DFT results

We ran PBEsol on the (110) surface of PtCu (space group Pmc21) (11.4 Å film) and found that its surface energy is 2.14 J/m^2. When the (100) surface of monoclinic intermetallic Ag4Cu3 (space group C2/m, monoclinic) (9.4-Å-thick slab) is calculated with LDA, the D(E) averaged from about 0.2 eV below to about 0.2 eV above EF is 0.307 states/eV per atom. When tetragonal La4Fe3CoSn4N4 (space group I-42m, tetragonal) is calculated with MACE-MPA-0 (machine-learned potential), the modulus of rigidity (Hill average) is 25.06 GPa, the VRH Young's modulus is 68.66 GPa, the Γ-point frequency of the computational cell's topmost phonon branch is 414.0 1/cm, the enthalpy of mixing ΔH_mix from the P4/nmm end members LaCoSnN and LaFeSnN is 12.44 meV/atom, the Poisson's ratio (Hill) is 0.370 and the longitudinal sound speed in the polycrystalline material is 4.000 km s⁻¹. When orthorhombic RbAu2PSe4 (space group I222, orthorhombic) is calculated with r2SCAN+D3(BJ)-ATM, the E_f is -0.43 eV/atom. We ran HISS on the (001) surface of monoclinic cesium protactinium fluoride Cs2PaF7 (space group C2/c, monoclinic) (13.9-Å-thick slab) and found that its calculated VBM–CBM gap is 7.41 eV. We ran PBEsol on a neutral Cr-on-Ir antisite (site 1 of 5) in CrIr5 (space group Amm2) (36-atom cell, Cr-rich) and found that its E_f is -0.83 eV. We ran HSE06 on monoclinic yttrium scandium nitride Y3Sc5N8 (space group Pm, monoclinic) and found that its calculated width of the largest electronic gap close to EF is 0.931 eV and its calculated energy gap between occupied and unoccupied states is 0.931 eV. We ran PBEsol on a S substitutional on N (S_N) (site 3 of 3) in rhombohedral Ti4VC2N3 (space group R3m, rhombohedral) (1/12 substitution) and found that its D(E) averaged from about 0.4 eV below to about 0.4 eV above EF is 0.378 states/eV per atom. When monoclinic ZnWO4 is calculated with r2SCAN, the volume per atom is 11.0 Å³ per atom. In the lab, it shows a volume of 11.03 Å³/atom (diffraction). We ran PBEsol on the (110) surface of cubic intermetallic CaYAuSn (space group F-43m, cubic) (7.8-Å-thick slab) and found that its surface energy is 0.79 J/m^2. When the (100) surface of Ti2NbCN2 (space group I4mm) (6.1 Å film) is calculated with PBEsol, the vacuum work function is 3.53 eV. When Fe5Pt2PdNi2 (space group P4mm) is calculated with PET-OMat-S (machine-learned potential), the modulus of rigidity (Hill average) is 103.3 GPa, the VRH Young's modulus is 258.5 GPa, the elastic tensor component C11 is 355.6 GPa, the elastic tensor component C12 is 44.65 GPa, the elastic tensor component C13 is 125.2 GPa and the elastic tensor component C33 is 255.1 GPa. We ran r2SCAN+SOC on the (110) surface of tetragonal intermetallic TaCu2Al (space group P4/mmm, tetragonal) (8.1-Å-thick slab) (remark: doubtful) and found that its D(E) averaged from about 0.2 eV below to about 0.2 eV above EF is 0.519 states/eV per atom. We ran TM on the (001) surface of ScTi3 (space group Cmcm) (4.7 Å film) and found that its calculated VBM–CBM gap is 0.00 eV. We ran HSE06 on the (001) surface of Y3Pt2Ni (space group P21/m) (10.5 Å film) and found that its D(E) averaged from about 0.2 eV below to about 0.2 eV above EF is 0.537 states/eV per atom. We ran HSE06 on tetragonal intermetallic Mg4Rh5Zn (space group P4/mmm, tetragonal) and found that its D(E) averaged from about 0.4 eV below to about 0.4 eV above EF is 0.365 states/eV per atom.